vulcanite (CuTe) (Pmmn): calculated and measured properties

Volume
- calculated, PBE+D3(BJ): 21.23 Å³/atom
- calculated, PBE+D3: 22.78 Å³/atom
- calculated, DFT-LDA: 21.17 Å³/atom
- calculated, vdW-DF-cx: 21.93 Å³/atom
- calculated, DFT (PBEsol): 22.02 Å³/atom
- expt.: 22.45 Å³/atom (diffraction)

Formation energy
- calculated, PBE+D3(BJ): -0.018 eV/atom
- calculated, PBE+D3: 0.007 eV/atom
- calculated, DFT (PBEsol): -0.049 eV/atom
- calculated, vdW-DF-cx: -0.04 eV/atom
- calculated, DFT-LDA: -0.036 eV/atom
- expt.: -6 kcal/mol, or -0.13 eV/atom (formation enthalpy, 298 K)

Density
- calculated, DFT (PBEsol): 7.21 g/cm³
- calculated, PBE+D3(BJ): 7.453 g/cm³
- calculated, vdW-DF-cx: 7.24 g/cm³
- calculated, DFT-LDA: 7.5 g/cm³
- expt.: 7.09 g/cm³ (orthorhombic, 298 K)
- expt.: 7.1 g/cm³